Computed values

With PBE+D3(BJ), we obtain for Ga3In3As2Sb4 (Cm) a volume of 30 Å³ per atom.
With PBEsol, we obtain for titanium dioxide (P4_2/nmc, No. 137) a lowest optical phonon at the zone centre (negative if imaginary) of -99.05 cm⁻¹, a mean electronic relative permittivity of 7.982, a long-wavelength refractive index (mean over directions) of 2.825 and a birefringence (extraordinary less ordinary index) of -0.445. Experiment gives TiO2 (phase not stated) a refractive index of 2.584 (single crystal). Experiment gives TiO2 (rutile, P42/mnm) an electronic permittivity of 7.37 (weighted mean over directions) and a size of the birefringence of 0.2869 (at 589 nm, 298 K).
With SevenNet-0 (machine-learned potential), we obtain for α-PbO2-type germanium dioxide a volume of 10 Å³ per atom. In experiments on GeO2 (P42/mnm), the volume is 9.22 Å³/atom (diffraction).
Calculations on an atomically thin sheet of HfSnS2Se2 (uniaxial strain ε_yy = +1.5%, y in-plane and ⊥ shortest lattice vector) with PBEsol yield a work function of 5.9 eV.